Compound	Symmetry	System	Method	Remark	Result	experiment
zirconia	P4$_2$/nmc	under biaxial strain of +1.5% in the (110) plane	LDA	-	theoretical bandgap energy 3.91 eV	unstrained ZrO2 (tetragonal, P42/nmc): band gap = 5.8 eV
TiMoSe2Te2	-	sheet, on the lattice of WMoSe2Te2	HSE03	doubtful: this k-mesh is coarse for a metal	electron work function 4.65 eV	-
SnZrBa$_2$O$_6$	P4/mmm	-	PBE	-	crystallographic density D$_x$ 6.452 g/cm^3; mean distance to the closest neighbouring atom 2.270 Å; cell length a 4.224 Å; c 8.377 Å; mean Sn-site bond distance (CN = 6) 2.100 Å	-
AlGa$_4$As$_5$	Imm2	-0.75% uniaxial strain parallel to [100]	PBEsol	-	effective mass of electrons 0.04 m₀	-
Heusler InCu$_2$Lu	Fm$\bar{3}$m	-	PBEsol	-	average volume per atom 16.7 A^3/atom	volume = 17.24 Å³/atom (diffraction)
NiCoGeSi	P2$_1$	under biaxial strain of -1.5% in the (010) plane	optB86b-vdW	-	theoretical bandgap energy 0.00 eV	-
cupric oxide	P4$_2$/mmc	-1.5% uniaxial strain parallel to [001]	PBE	-	cell length a 2.972 Å; c 5.083 Å; crystallographic density D$_x$ 5.885 g/cm^3; mean distance to the closest neighbouring atom 1.955 Å; minimum first-shell distance around Cu 1.955 Å; longest Cu–X distance (X = first-shell neighbor) 1.955 Å	unstrained CuO (C2/c): density = 6.4 g/cm³ (293 to 298 K)
RuV$_2$IrO$_6$	R3	-	HSE06	doubtful	total magnetic moment per atom 0.30 μB per atom	-
AlB$_3$N$_4$	Pm	+3.6% shear, axes [100] and [010]	GFN1-xTB (tight binding)	-	E$_{strain}$ 5.709 meV atom⁻¹; shear stress component 6.292 GPa	-
Ti$_3$ZrSi$_4$	Pm	pressure: 2 GPa	r2SCAN	-	theoretical bandgap energy 0.00 eV	-
Cd$_4$S$_3$Te	Amm2	-	PBE	-	cell length a 4.319 Å; length of lattice vector b 8.646 Å; c 12.19 Å; crystallographic density D$_x$ 4.912 g/cm^3; mean distance to the closest neighbouring atom 2.607 Å; minimum first-shell distance around S 2.558 Å	-
WBa$_3$S$_6$	Fm$\bar{3}$m	-	PBE	-	formation energy -1.25 eV per atom	-
indium	Pm$\bar{3}$m	pressure: 1 GPa	vdW-DF2	-	average volume per atom 34.6 A^3/atom	In (I4/mmm) at ambient pressure: volume = 26.14 Å³/atom (diffraction)
Mo$_2$W$_2$TaC$_5$	P3m1	P3m1 ordering, 20% unlike pairs	PBEsol	-	mean density of states in a window of roughly ±0.4 eV centred on E$_F$ 0.293 states/eV per atom	-
ScB$_2$N$_3$	Cm	-	PBE	-	average distance from the Sc site to its first coordination shell 2.094 Å	-
hafnium germanate	P$\bar{4}$2$_1$m	-	WC	-	hole effective mass m$_h$* harmonically averaged over directions 1.916 m₀	-
LiNbNCl	P-6m2	at 6 GPa	PBE	-	mean density of states in a window of roughly ±0.2 eV centred on E$_F$ 0.491 states/eV per atom	-
Fe2PtPdNi8	Pm	-1.5% uniaxial strain along [001]	PBE	-	mean density of states in a window of roughly ±0.4 eV centred on E$_F$ 1.085 states/eV per atom; spin polarization P close to the Fermi level -55.61 %; largest local spin magnetic moment μ$_{spin}$ 2.947 μB; E$_{strain}$ 1.559 meV atom⁻¹; axial stress under uniaxial loading (tensile positive) -2.593 GPa	-
VOSe	Cmmm	-1.2% uniaxial strain parallel to [100]	PBEsol	-	theoretical bandgap energy 0.00 eV	-
Mg$_2$SSe	P$\bar{4}$m2	-	PET-OMAD-S+D3(BJ) (machine-learned potential)	-	B$_0$ 55 GPa	-
tin dioxide	P6$_2$22	-	rigid-ion Morse (force field)	-	average volume per atom 24.0 A^3/atom	SnO2 (P42/mnm): volume = 11.91 Å³/atom (diffraction)
Na2MgPb	P63/mmc	-	PBEsol	-	cell length a 5.084 Å; c 10.06 Å; crystallographic density D$_x$ 4.091 g/cm^3; mean distance to the closest neighbouring atom 3.126 Å	a = 5.11 Å (single crystal, 293 K, single-crystal X-ray diffraction)
ZnCd$_2$Te$_3$	P3m1	-3.6% biaxial strain parallel to (0001), zero out-of-plane strain	bond-order (force field)	-	E$_{strain}$ 24.86 meV atom⁻¹; half-trace of the in-plane stress tensor (compression negative) -3.699 GPa	-
zincblende gallium nitride	-	-	PBE	-	average volume per atom 11.8 A^3/atom	GaN (P63mc): volume = 11.52 Å³/atom (diffraction)